First-principles data

- Nd2MoTe4O14 (P-1, No. 2): DFT (r2SCAN) (remark: 4f levels left out) calculated least direct gap 3.80 eV, calculated band gap with spin-orbit coupling 3.55 eV, calculated least direct gap with spin-orbit coupling 3.78 eV
- SrCdP4O12 (P21/c, No. 14): hybrid DFT (HSE06) calculated least direct gap 6.63 eV, calculated band gap with spin-orbit coupling 6.61 eV
- NaSrBiCl6 (P-31c): hybrid DFT (HSE06) calculated least direct gap 5.13 eV, calculated band gap with spin-orbit coupling 4.00 eV, calculated least direct gap with spin-orbit coupling 4.00 eV
- C4H5AgN2 (P21/c, No. 14): r²SCAN+rVV10 calculated least direct gap 3.74 eV
- MgFe3(PO4)3 (P1, No. 1): hybrid DFT (HSE06) calculated least direct gap 1.53 eV
- Tl2HfI6 (R-3): r²SCAN+rVV10 calculated least direct gap 2.43 eV, calculated band gap with spin-orbit coupling 2.15 eV
- Ca3IrO6 (P21/c): hybrid DFT (HSE06) calculated least direct gap 1.85 eV
- Cr2W3O12 (R-3, No. 148): hybrid DFT (HSE06) calculated least direct gap 4.75 eV, calculated band gap with spin-orbit coupling 4.66 eV
- MgFe4(PO4)4 (P-1, No. 2): hybrid DFT (HSE06) calculated least direct gap 2.47 eV
- CaPd3F9 (Cc, No. 9): hybrid DFT (HSE06) calculated least direct gap 2.22 eV
- KBrO3 (R3m): hybrid DFT (HSE06) calculated least direct gap 5.20 eV, calculated band gap with spin-orbit coupling 5.11 eV
- Tl2CeF6 (Immm, No. 71): hybrid DFT (HSE06) calculated least direct gap 2.65 eV, calculated band gap with spin-orbit coupling 2.55 eV, calculated least direct gap with spin-orbit coupling 2.55 eV
- scandium tantalate (ScTaO4) (Pnc2, No. 30): hybrid DFT (HSE06) calculated least direct gap 5.27 eV, calculated band gap with spin-orbit coupling 5.26 eV, calculated least direct gap with spin-orbit coupling 5.26 eV
- BiHfSbO6 (P-31c, No. 163): hybrid DFT (HSE06) calculated least direct gap 3.49 eV, calculated band gap with spin-orbit coupling 3.13 eV, calculated least direct gap with spin-orbit coupling 3.13 eV
- ordered Cs0.5Na0.5RuO4 (C2/m, No. 12): hybrid DFT (HSE06) calculated least direct gap 1.59 eV
- NbSeS (P63mc, No. 186): hybrid DFT (HSE06) calculated least direct gap 0.64 eV
- K2CaCoF6 (P2/m): r²SCAN+U calculated least direct gap 4.01 eV
- cadmium telluride (CdTe) (I4/m, No. 87): hybrid DFT (HSE06) calculated least direct gap 1.64 eV, calculated band gap with spin-orbit coupling 1.45 eV, calculated least direct gap with spin-orbit coupling 1.45 eV; vs experimental value: CdTe (F-43m): band gap = 1.44 eV; CdTe (cubic, F-43m): band gap = 1.45 eV
- Sr2Ag2NiO2Se2 (I4/mmm, No. 139): hybrid DFT (HSE06) calculated least direct gap 1.71 eV
- CdOsBr6 (C2/m, No. 12): hybrid DFT (HSE06) calculated least direct gap 1.74 eV
- Li2MnRuO6 (C2): r²SCAN+U calculated least direct gap 0.41 eV
- Al2GeS4 (C2/m, No. 12): hybrid DFT (HSE06) calculated least direct gap 2.07 eV, calculated band gap with spin-orbit coupling 0.93 eV
- C10H10BCl2F4Mo (Pmmn): r²SCAN+rVV10 calculated least direct gap 1.61 eV
- K2ReI2Cl4 (I4/mmm, No. 139): hybrid DFT (HSE06) calculated least direct gap 2.95 eV